Calculated properties

With r²SCAN, we obtain for apatite-type strontium fluorovanadate a Pugh's ratio B/G of 2.22, a speed of sound (longitudinal) of 5.43 km s⁻¹, a transverse wave speed c_T of 2.88 km s⁻¹, a mean sound velocity v_m of 3.22 km s⁻¹, a Debye temperature of 386 K and a minimum lattice thermal conductivity κ_min of 1.0 W m-1 K-1.

Calculations on In2Y4O in P21/m with r²SCAN yield a (ρλ)_max (worst transport axis) of 92.4 ×10⁻¹⁶ Ω m² and a transport spin polarization of 5 %.

With r²SCAN, we obtain for Ta2Mo2C3 in C2/m a (ρλ)_max (worst transport axis) of 17.3 ×10⁻¹⁶ Ω m².

With r²SCAN, we obtain for Ir3RhSr2Ge4 in P-4m2 an Im ε_inter at ħω = 0.5 eV of 63, an Im ε_inter at ħω = 0.75 eV of 53, an Im ε_inter at ħω = 1 eV of 38, an Im ε_inter at ħω = 1.25 eV of 32, an Im ε_inter at ħω = 1.5 eV of 28 and an Im ε_inter at ħω = 2 eV of 14.

With r2SCAN+rVV10, we obtain for Rb5TaTl2As4 in Pnma an arsenic 4s occupation number per atom of 1.7, a normalized first moment of the occupied As 4s projected density of states about the VBM of -9.46 eV, an arsenic 4p occupation number per atom of 4.1 and a normalized first moment of the occupied As 4p projected density of states about the VBM of -1.27 eV.

Measurements on MnGa2S4 (I-4) find a band gap of 3.75 eV (single crystal, along c, spectroscopic ellipsometry). With HSE, we obtain for MnGa2S4 in Pm a theoretical electronic band gap of 2.2 eV.

Calculations on BaSrCuO3 in C2/m with r²SCAN yield an elastic constant C44 of 48.5 GPa, an elastic constant C55 of 41.9 GPa, an elastic constant C66 of 59.3 GPa, an elastic constant C15 of 13.1 GPa, an elastic constant C25 of 4.0 GPa and an elastic constant C35 of -1.7 GPa.

With r²SCAN, we obtain for Ga3ZnBa4 in Pmm2 a mean atomic volume of 35 Å³/atom.